* Ga4 La1 Pt6 (space group #187), lithium atom occupying a gallium lattice site (Li<sub>Ga</sub>) (9-fold site), on 1 of 12 sublattice sites: r²SCAN+SOC density of states within about 0.4 eV of the Fermi energy 0.380 states/eV per atom
* YbPt2 (space group Fd-3m): LDA density of states within about 0.4 eV of the Fermi energy 3.924 states/eV per atom
* In1 Pd4 Sc2 Zn1 (space group #166): HSE12s density of states within about 0.4 eV of the Fermi energy 0.417 states/eV per atom
* Si2 Ti1 (space group #15), niobium atom occupying a titanium lattice site (Nb<sub>Ti</sub>), on 1 of 10 sublattice sites: HSE03 density of states within about 0.4 eV of the Fermi energy 0.249 states/eV per atom
* VRh (space group P4/mmm), Co substituting for Rh, 1 in 16: HSE06 (remark: doubtful: the cells may differ in a second way, such as a distortion that only some of them made, so their differences needn't come from the stated change) density of states within about 0.4 eV of the Fermi energy 0.654 states/eV per atom
* Mg1 Rh6 W1 (space group #123), molybdenum atom occupying a tungsten lattice site (Mo<sub>W</sub>), on 1 of 4 sublattice sites: r2SCAN density of states within about 0.4 eV of the Fermi energy 0.795 states/eV per atom
* Mn1 Si2 Zr6 (space group #157): HSE06 density of states within about 0.4 eV of the Fermi energy 0.848 states/eV per atom
* L12 TiRh<sub>3</sub>: r2SCAN density of states within about 0.4 eV of the Fermi energy 0.845 states/eV per atom
* Ag1 Au1 Bi1 In1 Sn1 (space group #156): AM05 density of states within about 0.4 eV of the Fermi energy 0.403 states/eV per atom
* TiIr2In (space group P4/mmm), neutral Ti vacancy, 32-atom cell: PBEsol density of states within about 0.4 eV of the Fermi energy 0.385 states/eV per atom
* Ga1 Te1 Y2 (space group #15), aluminum atom occupying a gallium lattice site (Al<sub>Ga</sub>), on 1 of 10 sublattice sites: HSE06 density of states within about 0.4 eV of the Fermi energy 0.463 states/eV per atom
* Hf1 Pd1 (space group #63): PBEsol density of states within about 0.4 eV of the Fermi energy 0.720 states/eV per atom
* Se4 Ti1 Zr1 (space group #10), silver atom occupying a zirconium lattice site (Ag<sub>Zr</sub>), on 1 of 4 sublattice sites: r²SCAN+rVV10 density of states within about 0.4 eV of the Fermi energy 0.293 states/eV per atom
* Ag11 Cu1 Sb1 Sn3 (space group #25), neutral silver vacancy (V<sub>Ag</sub>) (site 6 of 6), 32-site supercell: PBEsol density of states within about 0.4 eV of the Fermi energy 0.279 states/eV per atom
* NiSi (space group Pmmn): AM05 density of states within about 0.4 eV of the Fermi energy 0.285 states/eV per atom
* Co1 Ni7 (space group #225), neutral nickel vacancy (V<sub>Ni</sub>) (next to 12 Ni), 32-site supercell: PBEsol density of states within about 0.4 eV of the Fermi energy 1.413 states/eV per atom, spin polarisation near the Fermi level -68.49 %, net spin magnetic moment per cell 24.39 μB, maximum atom-resolved spin moment 1.717 μB
* NbW3S3Se5 (space group Pm), neutral Nb interstitial, 24-atom cell: r²SCAN+SOC (remark: doubtful: the cells may differ in a second way, such as a distortion that only some of them made, so their differences needn't come from the stated change) density of states within about 0.4 eV of the Fermi energy 0.286 states/eV per atom
* C5 Cr2 Ti2 W1 (space group #166), vanadium atom occupying a tungsten lattice site, on 1 of 4 sublattice sites: vdW-DF2 density of states within about 0.4 eV of the Fermi energy 0.546 states/eV per atom, spin polarisation near the Fermi level 22.82 %, net spin magnetic moment per cell 10.03 μB, maximum atom-resolved spin moment 1.363 μB
* ScNiZn4 (space group Pmma), W substituting for Sc, 1 in 4: optB88-vdW density of states within about 0.4 eV of the Fermi energy 0.449 states/eV per atom
* BaCaMgAu2 (space group I-4m2): HSE06 density of states within about 0.4 eV of the Fermi energy 0.524 states/eV per atom
* GaSn2Bi (space group I-42d): r²SCAN+SOC density of states within about 0.4 eV of the Fermi energy 0.138 states/eV per atom
* Cu7 Pd3 (space group #2), nickel atom occupying a palladium lattice site (Ni<sub>Pd</sub>) (next to 12 Cu), on 1 of 9 sublattice sites: r2SCAN density of states within about 0.4 eV of the Fermi energy 0.387 states/eV per atom
* B2 Pt6 Y1 (space group #191): LDA density of states within about 0.4 eV of the Fermi energy 0.309 states/eV per atom
* As1 B1 Ba2 Pd6 (space group #166): r²SCAN+D3(BJ)-ATM density of states within about 0.4 eV of the Fermi energy 0.483 states/eV per atom
* Ag3 In3 Zn1 (space group #194), gallium atom occupying a zinc lattice site (Ga<sub>Zn</sub>), on 1 of 4 sublattice sites: r2SCAN density of states within about 0.4 eV of the Fermi energy 0.320 states/eV per atom
* Ag1 Al5 Ga1 (space group #123), neutral gallium vacancy (V<sub>Ga</sub>), 28-site supercell: PBEsol density of states within about 0.4 eV of the Fermi energy 0.437 states/eV per atom
* In2 Pd1 Zr1 (space group #123), neutral indium antisite on the palladium site (In<sub>Pd</sub>), 32-site supercell: r2SCAN density of states within about 0.4 eV of the Fermi energy 0.380 states/eV per atom
* Co1 Pd1 (space group #187): TASK density of states within about 0.4 eV of the Fermi energy 0.870 states/eV per atom, spin polarisation near the Fermi level -73.83 %, maximum atom-resolved spin moment 2.105 μB; vs measured: Co1 Pd1 (alloy, Fm-3m): ordered moment = 2 μB (for Co, neutron diffuse scattering)
* UNi2P2 (space group I4/mmm), Pd substituting for Ni, 1 in 10: r²SCAN-L density of states within about 0.4 eV of the Fermi energy 0.875 states/eV per atom, spin polarisation near the Fermi level 32.52 %, net spin magnetic moment per cell 11.35 μB, maximum atom-resolved spin moment 2.115 μB
* Au1 In1 Rh2 (space group #123), gallium atom occupying a gold lattice site (Ga<sub>Au</sub>), 12.5% Ga doping: TASK density of states within about 0.4 eV of the Fermi energy 0.732 states/eV per atom
* Nb2MoAlC2 (space group P3m1): PBEsol density of states within about 0.4 eV of the Fermi energy 0.472 states/eV per atom
* Ge4 Pd3 Rh1 Y2 (space group #115), neutral palladium antisite on the germanium site (Pd<sub>Ge</sub>) (site 2 of 3), 40-site supercell: HSE06 density of states within about 0.4 eV of the Fermi energy 0.389 states/eV per atom